Simulation summary

## orthorhombic tetraindium triselenide (Pnnm)
DFT-r2SCAN results
volume: 28.6 Å³/atom

## tetragonal Ga4Sb2SiTe (I-42m)
HSE06+D3 results
volume: 26.3 Å³/atom

## GdVO3 (Pnma)
DFT-r2SCAN results
volume: 11.4 Å³/atom

## Hf5Bi4 (P63/mcm)
r2SCAN+rVV10 results
volume: 23.1 Å³/atom

## tetragonal In2MgTi (P4/mmm)
DFT-r2SCAN results
volume: 20.2 Å³/atom

## NaSnP (P63mc)
HSE06+D3 results
volume: 23.8 Å³/atom

## orthorhombic Ba2N2Ni3 (Aea2)
DFT-PBEsol results
volume: 18.8 Å³/atom

## gamma-yttrium pyrosilicate (P2_1/c)
DFT-r2SCAN results
volume: 12.9 Å³/atom
measured: Y2Si2O7 (C2/m): volume = 12.91 Å³/atom (100 K, diffraction)

## Ti6Ge3As2 (Ibam)
DFT-r2SCAN results
volume: 15.7 Å³/atom

## trigonal As2MgO6 (P-31m)
DFT-r2SCAN results
volume: 10.0 Å³/atom

## triclinic AsCdGePSn (P1)
DFT-r2SCAN results
volume: 26.1 Å³/atom

## GaSiAs (Imm2)
r2SCAN+rVV10 results
volume: 21.7 Å³/atom